TaI4Br in C2/m, No. 12 by HSE06 → calculated band gap 1.8 eV
K3Si5B11 in Cm, No. 8 by HSE06 → calculated least direct gap 3.05 eV
V3ReB4 in Pmm2 by r2SCAN → volume 9 Å³/atom
Na2FeCl4 in Cmmm, No. 65 by r²SCAN+rVV10 → formation energy -1.7 eV/atom
Na4CO4 in I-42m, No. 121 by r2SCAN → magnetic moment 0.0 μB/atom
Ba2AcTaO6 in C2/m, No. 12 by G0W0@r²SCAN, before the exciton → calculated band gap by G0W0, before the exciton 5.48 eV
Ba2LaBiO6 in I4/m, No. 87 by r2SCAN → density 7.00 g/cm³, energy above competing phases -80 meV/atom
Os2ZrAl in Fm-3m, No. 225 by PBE → formation energy -0.4 eV/atom
BiCdO2I in P21/m by HSE06 → calculated band gap 3.1 eV [experiment: BiCdO2I (alloy, I4/mmm): band gap 2.52 eV (nanostructure, optical absorption edge)]
Lu2WO6 in C2/c, No. 15 by HSE06 → formation energy -3.1 eV/atom
LaNi2Si2 in I4/mmm, No. 139 by PBE → volume 16 Å³/atom
Y3Cu5Be2Si5 in Imm2, No. 44 by PBE → volume 15 Å³/atom
Hf(SeO3)2 in P-3, No. 147 by r²SCAN+rVV10 → formation energy -1.8 eV/atom
InAl4As5 in Cc by r²SCAN+rVV10 → volume 24 Å³/atom
Cs2PtS2 in Immm, No. 71 by r²SCAN+rVV10 → formation energy -1.1 eV/atom
LaPt3B in Pm-3m, No. 221 by PBE → magnetic moment 0.0 μB/atom
HgHfO3 in R-3c, No. 167 by HSE06 → calculated least direct gap 2.84 eV
Ba5Lu2Hf5O18 in P2_1, No. 4 by HSE06 → formation energy -3.5 eV/atom
ZnCr2Se4 in P6_3mc, No. 186 by r²SCANh → band gap by r2SCANh 1.07 eV, excess of the least direct gap over the band gap by r2SCANh 0.24 eV [experiment: ZnCr2Se4 (spinel, Fd-3m): optical gap 1.3 eV (298 K)]
CsRbSn2I6 in P6_3/mmc, No. 194 by HSE06 → calculated band gap 1.6 eV [experiment: Cs0.5Rb0.5SnI3 (alloy, Pnma): band gap 1.5 eV (film, photoluminescence peak)]
Li2BeSi in F-43m by r2SCAN → bulk modulus 66 GPa
Na5Mn6As6 in Cmm2, No. 35 by PBE → volume 21 Å³/atom
RbGeBO4 in P31c, No. 159 by PBE → volume 13 Å³/atom
BeGeP2 in I-42d, No. 122 by r²SCAN+rVV10 → density 3.44 g/cm³, energy above competing phases -41 meV/atom, cohesive energy 4.10 eV/atom
CsPdF3 in Pm-3m, No. 221 by r2SCAN → density 5.90 g/cm³, energy above competing phases -21 meV/atom, cohesive energy 3.63 eV/atom
KMo2F6 in I4/mmm, No. 139 by r²SCAN+U → largest atomic moment 2.08 μB, magnetisation 0.00 T, size of the spin polarisation at Fermi level 0.0 %, lead of parallel spins over the best other order -22 meV per magnetic atom
FeAsO4 in I-4, No. 82 by r²SCAN+U → magnetic moment 0.0 μB/atom
Cs3CrO4F in I4/mcm, No. 140, compare: mixture by RPBE → volume in RPBE 25.88 Å³ per atom, formation energy in RPBE -2.086 eV per atom
SrMg2Ge2 in I4/mmm, No. 139 by r2SCAN → density 4.00 g/cm³, cohesive energy 3.12 eV/atom, states at Fermi level 0.23 per eV per atom
Eu2MgPBr3 in P-3m1, No. 164 by the Hubbard-I limit (on PBEsol, with multiplets scaled to measurement) → f ion's valence in the Hubbard-I limit 2
CrFeP4 in P2/m by r2SCAN → largest atomic moment 2.01 μB, magnetisation 0.00 T, lead of parallel spins over the best other order -103 meV per magnetic atom
HoAgSe2 in R3m by r2SCAN → density 6.79 g/cm³, energy above competing phases 28 meV/atom [experiment: HoAgSe2 (tetragonal, AgYbS2 type, I41md): density 7.42 g/cm³ (X-ray)]